Simulation summary

| Compound | Space group | Case | Theory | Remark | Computed band gap Eg [eV] | experiment |
|---|---|---|---|---|---|---|
| cubic barium stannate | - | at the r2SCAN geometry | PBE0 | - | 3.23 | band gap = 3.15 eV (powder, diffuse reflectance) |
| Tl2BiP2S7 | C2/c | - | OFR2 | - | 2.10 | - |
| rock-salt LiBr | Fm-3m | - | BEEF-vdW | - | 5.07 | band gap = 7.95 eV (NaCl structure) |
| rocksalt sodium iodide | - | - | PBE+D3 | - | 3.79 | band gap = 5.9 eV (at an uncertain temperature) |
| cubic copper nitride | - | at the r2SCAN geometry | LC-ωPBE | - | 4.57 | band gap = 1.75 eV |
| Co2SiO4 (cobalt orthosilicate) | #62 | - | BLYP | - | 0.18 | - |
| orthorhombic germanium monosulfide | #62 | - | revPBE+D3 | D3 may have made this false | 1.26 | band gap = 1.65 eV |
| rhombohedral CsGeBr3 | R3m | on the r2SCAN+rVV10 structure | r2SCANh | - | 1.64 | - |
| berndtite (tin disulfide) | #164 | at the r2SCAN+rVV10 geometry | evGW0 | - | 2.69 | band gap = 2.31 eV |
| NaLiHSiB3O8 | #14 | - | revPBE | - | 5.30 | - |
| cubic silicon hexaboride | - | - | PBE+D3 | D3 may have made this false | 0.09 | SiB6 (Pnnm): band gap = 0.5 eV (approximate) |
| La4FeSb2Se10 | #57 | - | B3LYP | - | 2.27 | - |
| BaAg2SnS4 | #23 | - | HSE06+D3 | - | 1.26 | band gap = 1.77 eV (powder, UV-Vis-NIR diffuse reflectance) |
| defect chalcopyrite HgIn2Te4 | I-4 | - | RPBE | - | 0.61 | band gap = 0.86 eV (defect chalcopyrite, 298 K, structure assignment uncertain) |
| zinc-blende AlAs | F-43m | on the r2SCAN structure | QSGW | - | 2.82 | band gap = 2.17 eV (indirect, approximate) |
| Ba3MgTa2O9 (barium magnesium tantalate) | #164 | - | r2SCANh | - | 4.74 | - |
| KTaO3 | Pm-3m | on the r2SCAN structure | LAK | - | 2.86 | band gap = 3.5 eV (perovskite) |
| Sr2ZnSn2OS6 | #113 | - | PBE0 | - | 3.88 | band gap = 3.52 eV (tetragonal) |
| TlInP2Se6 | P-1 | - | HSE06, corrected for spin-orbit coupling | it relaxed far from the starting structure | 2.36 | - |
| YCd4O(BO3)3 | #8 | - | HSE | - | 3.73 | - |
| Li2WO3(TeO3) | P21/c | - | PBE0 | - | 5.69 | - |
| Pb2NbO2(SeO3)2Cl | #4 | at the r2SCAN geometry | B3LYP | - | 3.97 | Pb2NbO2(SeO3)2Cl (monoclinic): band gap = 3.67 eV |
| Ba8Sn4S15 | Pca21 | - | r2SCAN0 | - | 3.88 | band gap = 2.31 eV (orthorhombic) |
| orthorhombic CsPbBr3 | Pnma | - | HSE06+D3 | - | 2.65 | - |